[WC] strontium stannate (SrSnO₃) (Imma, no. 74), point defect Ba_Sr, 25% Ba substitution: theoretical widest gap near the Fermi level = 1.595 eV, theoretical gap between filled and empty levels = 1.595 eV; vs experimental value: undoped SrSnO3 (Pnma): optical gap 4.1 eV (roughly, an indirect gap, at an unstated temperature)
[MACE-MPA-0 (machine-learned potential)] Pt₃Ni₅ (Cmmm, no. 65): bulk modulus = 217 GPa
[DFT-r2SCAN] LaY₂In₃Se₆ (C2/m, no. 12): bulk modulus = 39 GPa
[DFT (LDA)] Ag₂AlBO₄ (I4̄, no. 82), (100) surface, 7.2 Å thick film: ionization energy = 5.92 eV